Calculated properties

We ran DFT (PBEsol) on KNa2Ag3O6 in C2/m and found that its mean electron effective mass is 0.61 m_e.
When monoclinic Sc3CoRh2Pt6 in C2/m is calculated with HSE06 hybrid DFT, the density of states within about 0.4 eV of the Fermi level is 0.422 states/eV per atom, the spin polarisation near the Fermi level is 4.62 % and the largest spin moment on one atom is 2.502 μB.
When tetragonal NaCd2AlTe4 in I-42m is calculated with MACE-MPA-0+D3(BJ) (machine-learned potential) (remark: doubtful: it relaxed to a cell whose proportions differ from the given one's by over 8%), the shear modulus (Hill average) is 6.19 GPa, the Young's modulus (Hill average) is 16.99 GPa, the elastic constant C11 is 55.23 GPa, the elastic constant C12 is 28.77 GPa, the elastic constant C13 is 28.14 GPa and the elastic constant C33 is 20.42 GPa.
We ran r2SCAN-L on Cu7Sn in Fm-3m and found that its density of states within about 0.2 eV of the Fermi level is 0.292 states/eV per atom.
We ran DFT (PBEsol) on SrB2S4 in I4/m and found that its formation energy is -0.95 eV/atom.
We ran PBEsol+DMFT on orthorhombic Hf4Zr2FeAs2 in Amm2 and found that its largest lasting moment of a d shell in the paramagnet is 0.309 μB, its largest instantaneous moment of a d shell is 1.764 μB and its mass enhancement of the quasiparticles is 1.092.
We ran r2SCAN+D3(BJ) on monoclinic C2H6Hg2O6S2 in C2/c and found that its volume is 12.3 Å³/atom.
We ran DFT (PBEsol) on orthorhombic Ti3SnN in Cmcm and found that its lowest optical phonon at the zone centre (negative if imaginary) is 99.35 cm⁻¹.
When tetragonal Fe2Pt5Zn in I4/mmm is calculated with HSE06 hybrid DFT, the calculated band gap is 0.00 eV.
We ran r2SCAN+D3(BJ) on triclinic CF5NS2 in P-1 (remark: doubtful: two programs disagree under rev-vdW-DF2) and found that its volume is 14.3 Å³/atom. When it is measured, the volume is 15.72 Å³/atom (diffraction).
We ran r2SCAN meta-GGA on orthorhombic VW2Si6 in Immm (+0.8% axial strain in the [100] direction) and found that its density of states within about 0.2 eV of the Fermi level is 0.284 states/eV per atom, its energy relative to the unstrained cell is 0.697 meV/atom and its uniaxial stress, positive in tension is 2.211 GPa.
When rutile SnO2 is calculated with DFT (PBEsol), the volume is 12.2 Å³/atom. As measured, it has a volume of 11.92 Å³/atom (diffraction).
When cubic CrPd12 in Im-3 is calculated with r2SCAN meta-GGA (remark: not the ground state), the net magnetic moment is 0.04 μB/atom.
We ran DFT (PBEsol) on tetragonal Ba2UCrO6 in P4/mmm (P4/mmm chemical order, 67% hetero-pairs) and found that its volume is 14.2 Å³/atom.
When ZnSiN2 in R3m is calculated with HSE06 hybrid DFT, the calculated smallest direct gap is 1.982 eV.
We ran DFT-LDA on trigonal Pb3Cl4Br2 in P-3m1 (remark: doubtful) and found that its hole mass (harmonic mean over directions) is 2.081 m_e.